Computed values

| formula | case | theory | remark | result | experiment |
|---|---|---|---|---|---|
| polar orthorhombic Hf$_{0.5}$Zr$_{0.5}$O$_2$ (space group Pca2_1) with 3.12% of the cations replaced by Ga and 1.56% of the anions replaced by F | zero external stress, random alloy modelled by one Zr$_{16}$Hf$_{15}$GaO$_{63}$F SQS | DFT-r2SCAN | not checked against measurements | lattice constant a 5.272 Å; lattice constant b 5.046 Å; lattice constant c 5.076 Å | - |
| Y-substituted Al$_{0.75}$Sc$_{0.25}$N in the layered hexagonal phase, kept flat, with Y at 8.33% cation-site occupancy | zero external stress, random alloy modelled by one Al$_{32}$Sc$_{12}$Y$_4$N$_{48}$ SQS | DFT (LDA) | not checked against measurements | lattice constant a 3.433 Å; lattice constant c 4.288 Å | - |
| Sr-doped polar orthorhombic ZrO$_2$ (Pca2₁) with Sr on 3.12% of cation sites and charge-compensating vacancies on 1.56% of O sites | (111) film, ε$_{xx}$ = ε$_{yy}$ = -3%, single SQS cell (Zr$_{31}$SrO$_{63}$) | r2SCAN+rVV10 | not checked against measurements | lattice constant a 5.215 Å; lattice constant b 5.014 Å; lattice constant c 5.054 Å | - |
| C15b AuBe$_5$ | - | DFT-r2SCAN | - | lattice constant a 6.099 Å | a = 6.097 Å (diffraction) |
| rock salt ZnO | at zero stress | DFT-r2SCAN | - | lattice constant a 4.267 Å | - |
| oxygen-deficient ferroelectric o-phase Hf$_{0.5}$Zr$_{0.5}$O$_2$ (Pca2_1), uncompensated, O-site vacancy fraction 1.56% | (111) film, ε$_{xx}$ = ε$_{yy}$ = -2%, single SQS cell (Hf$_{16}$Zr$_{16}$O$_{63}$) | DFT (LDA) | not checked against measurements | lattice constant a 5.151 Å; lattice constant b 4.965 Å; lattice constant c 4.971 Å | - |
| NaCl-type scandium monobismuthide | - | DFT-r2SCAN | without dispersion, so weakly bound layers or chains may lie too far apart | lattice constant a 6.011 Å | a = 5.95 Å (NaCl type) |
| perovskite SrTiO3 with 4 Sn for Ti in 8 formula units | one quasi-random cell, stress-free, space group P1, pseudocubic axes a ≤ b ≤ c | DFT (LDA) | not checked against measurements | lattice constant a 3.909 Å; lattice constant b 3.941 Å; lattice constant c 3.942 Å; volume per formula unit 60.73 Å³; mean bond angle at the anions that join octahedra 163.1 degrees; largest deviation of a cell angle from 90° 0.3 degrees | - |
| Hf$_{0.5}$Zr$_{0.5}$O$_2$:(Al,Ta) in the polar Pca2₁ phase, on 6.25% and 6.25% of cation sites respectively | (001) film, ε$_{xx}$ = ε$_{yy}$ = -2%, single SQS cell (Hf$_{14}$Zr$_{14}$Al$_2$Ta$_2$O$_{64}$) | DFT-r2SCAN | not checked against measurements | lattice constant a 5.168 Å; lattice constant b 4.910 Å; lattice constant c 5.117 Å | - |
| wurtzite GaN containing 4.17 at.% lanthanum relative to total cations | zero external stress, random alloy modelled by one Ga$_{46}$La$_2$N$_{48}$ SQS | r2SCAN+rVV10 | not checked against measurements | lattice constant a 3.210 Å; lattice constant c 5.219 Å | - |
| Sc-substituted GaN in the layered hexagonal phase, kept flat, with Sc at 16.7% cation-site occupancy | in-plane lattice fixed to that of wurtzite (0001) at 0% biaxial strain, one Ga$_{40}$Sc$_8$N$_{48}$ special quasirandom structure | r2SCAN+rVV10 | not checked against measurements | lattice constant a 3.235 Å; lattice constant c 4.949 Å | - |
| wurtzite GaN containing 16.7 at.% lutetium relative to total cations | zero external stress, random alloy modelled by one Ga$_{40}$Lu$_8$N$_{48}$ SQS | r2SCAN+rVV10 | not checked against measurements | lattice constant a 3.265 Å; lattice constant c 5.229 Å | - |